Calculated properties

crystal  symmetry  system  theory  result  measured
rhombohedral InCrO₃  R3̄  -  r²SCAN  shear modulus 85 GPa; Young's modulus 224 GPa  -
thortveitite (scandium disilicate)  -  temperature: 300  r²SCAN  lattice thermal conductivity in its best direction at 300 K by the Boltzmann equation in r2SCAN 10.89 W/(m K); mean lattice thermal conductivity with one isotope of each element at 300 K by the Boltzmann equation in r2SCAN 10.19 W/(m K); share of the heat-carrying phonons' scattering that is by four-phonon collisions at 300 K by the Boltzmann equation in r2SCAN 13.2 %; free path beyond which half of the heat is carried at 300 K by the Boltzmann equation in r2SCAN 46.2 nm; lattice thermal conductivity along a at 300 K by the Boltzmann equation in r2SCAN 10.36 W/(m K); lattice thermal conductivity along b at 300 K by the Boltzmann equation in r2SCAN 9.27 W/(m K)  thermal conductivity 9.3 W/(m K) (polycrystal, 295 K, steady-state thermoreflectance)